Calculated properties

According to DFT-PBEsol, gallium at the silicon position (site 1 of 2) in LuSi2NbO8 (#119) (1 in 6) has a cell length a of 6.604 Å, a cell parameter along the c axis of 6.015 Å, a mean distance between the dopant and its 4 nearest neighbours of 1.794 Å and an atomic volume change ΔΩ/Ω0 of 1.864 %.
According to DFT-PBEsol, gallium at the cadmium position in CdYRbN2 (#25) (1 in 6) has a cell length a of 4.159 Å, a unit cell dimension b of 4.162 Å, a cell parameter along the c axis of 6.656 Å, a mean distance between the dopant and its 4 nearest neighbours of 2.056 Å and an atomic volume change ΔΩ/Ω0 of 0.608 %.
Experimentally, PdTe (P63/mmc) has a = 4.152, c = 5.67 Å (NiAs type) and a density of 9.18 g/cm³ (kotulskite, nickeline type). At the DFT-PBE level, kotulskite (PdTe) (#194) shows a cell length a of 4.214 Å, a cell parameter along the c axis of 5.732 Å, a theoretical density of 8.819 g cm⁻³, an average nearest-neighbor distance ⟨dNN⟩ of 2.823 Å and a shortest interatomic distance d_min of 2.823 Å.
At the DFT-PBEsol level, TiZrHf2O8 (#6) shows a cell length a of 5.336 Å, a unit cell dimension b of 3.401 Å and a cell parameter along the c axis of 7.576 Å.
According to PBE+D3(BJ), In2SeS (#156) has a cell length a of 3.959 Å, a cell parameter along the c axis of 16.32 Å, a theoretical density of 5.106 g cm⁻³, an average nearest-neighbor distance ⟨dNN⟩ of 2.598 Å and an average layer-to-layer distance of 8.162 Å.
At the DFT-PBEsol level, AlCdScO4 (#160) shows a cell length a of 3.280 Å and a cell parameter along the c axis of 26.49 Å.
At the rev-vdW-DF2 level, phosphorus at the selenium position (6-fold site) in GeSb2Se2Te2 (#160) (1 in 8) shows a cell length a of 4.120 Å, a cell parameter along the c axis of 39.80 Å, a mean distance between the dopant and its 6 nearest neighbours of 2.899 Å and an atomic volume change ΔΩ/Ω0 of -2.177 %.
At the DFT-PBE level, NbTaC2 (#166) shows a cell length a of 3.168 Å, a cell parameter along the c axis of 15.53 Å, a theoretical density of 10.99 g cm⁻³, an average nearest-neighbor distance ⟨dNN⟩ of 2.234 Å and a shortest interatomic distance d_min of 2.228 Å.
According to DFT-PBE, Ti2Hf2C3N (#166) has a cell length a of 3.178 Å and a cell parameter along the c axis of 30.80 Å.
At the DFT-PBEsol level, ZrTiN2 (C2/m) shows a cell length a of 5.381 Å, a unit cell dimension b of 9.340 Å, a cell parameter along the c axis of 5.368 Å, a theoretical density of 6.536 g cm⁻³, an average nearest-neighbor distance ⟨dNN⟩ of 2.146 Å and a lattice parameter β (conventional cell) of 109.2 °.
Experimentally, MoCaBa2O6 (Fm-3m) has a = 8.38 Å. At the DFT (r2SCAN) level, double perovskite MoCaBa2O6 shows a cell length a of 8.403 Å, a theoretical density of 5.673 g cm⁻³, an average nearest-neighbor distance ⟨dNN⟩ of 2.169 Å and a Ba–neighbour distance averaged over the 12 closest atoms of 2.976 Å.
According to DFT-PBE, tin at the aluminum position (next to 9 Al and 3 Ti) in Al10MoTi (#148) (1 in 40) has a cell length a of 5.021 Å, a cell parameter along the c axis of 26.52 Å, a mean distance between the dopant and its 12 nearest neighbours of 2.912 Å and an atomic volume change ΔΩ/Ω0 of 1.157 %.
At the DFT (r2SCAN) level, nickel at the gold position in AuLiF6 (#148) (1 in 4) (remark: doubtful) shows a cell length a of 4.933 Å.
According to DFT (LDA), Cd substituting for Ca in CaMn2PAs (P3m1) (1 in 6) has a cell length a of 3.718 Å, a cell parameter along the c axis of 6.741 Å, a mean distance between the dopant and its 6 nearest neighbours of 2.803 Å and an atomic volume change ΔΩ/Ω0 of -1.474 %.
According to r²SCAN+D3(BJ), InGaTe2 (P3m1) has a cell length a of 4.191 Å and a cell parameter along the c axis of 26.09 Å.
According to DFT-PBE, oxygen at the nitrogen position (next to 3 Sc and 3 Y) in AlScYN3 (#156) (1 in 12) has a cell length a of 3.195 Å, a cell parameter along the c axis of 7.791 Å, a mean distance between the dopant and its 6 nearest neighbours of 2.336 Å and an atomic volume change ΔΩ/Ω0 of -0.686 %.